We ran PBE+D3(BJ) on lithium aluminum telluride (LiAlTe2) (#166) (remark: without LO-TO splitting) and found that its ω_max(Γ) is 349 cm⁻¹. We ran rigid-ion Morse (force field) on ordered Mg0.5Zn0.5O (#156) (remark: without LO-TO splitting) and found that its ω_max(Γ) is 637 cm⁻¹. When Al1 As2 Ga2 N1 (#6) is calculated with DFT-PBE (remark: without LO-TO splitting), the ω_max(Γ) is 527 cm⁻¹. We ran PET-OMat-S (machine-learned potential) on YSn3 (Fm-3m) (at 1 GPa) (remark: without LO-TO splitting) and found that its ω_max(Γ) is 107 cm⁻¹. We ran DFT-PBE on CdZn2Te3 (I-4m2) (remark: without LO-TO splitting) and found that its ω_max(Γ) is 175 cm⁻¹. We ran MACE-MPA-0 (machine-learned potential) on Bi1 Mg3 Sb1 (#156) ((0001)-plane biaxial strain: +0.8%) (remark: without LO-TO splitting) and found that its ω_max(Γ) is 215 cm⁻¹. When AgAl (P-6m2) is calculated with DFT-PBE (remark: without LO-TO splitting), the ω_max(Γ) is 246 cm⁻¹. When titanium disulfide (TiS2) (#164) is calculated with r2SCAN+rVV10 (remark: without LO-TO splitting), the ω_max(Γ) is 380 cm⁻¹. When ordered Sn0.2Si0.8C (#119) (pressurized to 5 GPa) is calculated with DFT-PBEsol (remark: without LO-TO splitting), the ω_max(Γ) is 899 cm⁻¹. We ran DFT-r2SCAN on ordered Si0.5Ge0.5 (#11) ((001)-plane biaxial strain: +1%) (remark: without LO-TO splitting) and found that its ω_max(Γ) is 486 cm⁻¹. Experimentally, Si0.5Ge0.5 (diamond-type random alloy, Fd-3m) has a highest zone-centre phonon of 490 cm⁻¹ (film, 300 K, Raman scattering). When ordered Sn0.5Ge0.5O2 (#65) is calculated with CHGNet 0.3.0 (machine-learned potential) (remark: without LO-TO splitting), the ω_max(Γ) is 734 cm⁻¹. When ordered SnS0.8Se0.2 (#139) is calculated with PET-OMat-S (machine-learned potential) (remark: without LO-TO splitting), the ω_max(Γ) is 206 cm⁻¹. We ran DFT-PBEsol on Gd1 N2 Y1 (#187) (pressurized to 15 GPa) (remark: without LO-TO splitting) and found that its ω_max(Γ) is 489 cm⁻¹. When a two-dimensional structure of ordered GeS0.5Se0.5 (+2% in-plane uniaxial strain perpendicular to the shortest lattice vector) is calculated with DFT-PBE (remark: without LO-TO splitting), the ω_max(Γ) is 299 cm⁻¹. We ran DFT (LDA) on As1 Br1 Ta1 (#187) (remark: without LO-TO splitting) and found that its ω_max(Γ) is 229 cm⁻¹. We ran CHGNet 0.3.0 (machine-learned potential) on PtNiAl2 (P4/mmm) (+1.12% shear strain between [010] and [001]) (remark: without LO-TO splitting) and found that its ω_max(Γ) is 329 cm⁻¹.